DFT results

In₄Ba (100) surface (I4/mmm), 4.9 Å slab by r²SCAN => density of states within about 0.2 eV of the Fermi energy 0.731 states/eV per atom
theta-Al₂O₃ (100) surface, 17.3 Å slab by PBEsol+D3(BJ) => electron affinity 2.73 eV; vs lab value: Al2O3 (phase not stated): electron affinity 1.92 eV
Rh2O3(II)-type In₂O₃, neutral point defect Vac_O (site 1 of 2), 40-atom supercell, O-rich conditions by SevenNet-l3i5 (machine-learned potential) => E_form 3.89 eV
zircon-type BTaO₄ (110) surface, 4.4 Å slab by GGA-PBEsol => VBM depth below vacuum 7.93 eV
MoTiSe₄ (Pmma), 2D form, 2 layers thick by DFT-LDA => calculated bandgap energy 0.00 eV
Sn₂HfN₄ (P2₁/m) by GGA-PBEsol (remark: doubtful) => hole effective mass mh* harmonically averaged over directions 1.634 m_0
AlIn₂N₃ (Cmc2₁) by PET-MAD-S 1.6 (machine-learned potential) => atomic volume 13.6 Å^3/atom
Sb₂BiBrI₂ (100) surface (P2₁), 8.7 Å slab by PBE+D4 => VBM depth below vacuum 5.35 eV
GaAlO3 (R-3), (0001) surface, 4.4 Å film by GGA-PBE => calculated smallest valence-to-conduction band gap at the same k-point 2.951 eV; vs lab value: GaAlO3 (alloy, R-3c): band gap 6.45 eV (film, XPS energy-loss onset)
AlInSb₂ (I4̄2d), point defect Sn_Sb, 1 out of 16 by HSE => maximum site-projected spin moment 0.070 μ_B
NaSnN (P63mc), (11-20) surface, 6.6 Å film by GGA-PBEsol => surface energy 0.88 J m⁻²
epsilon-FeSi (001) surface, 4.5 Å slab by GGA-PBE (remark: doubtful) => VBM depth below vacuum 4.72 eV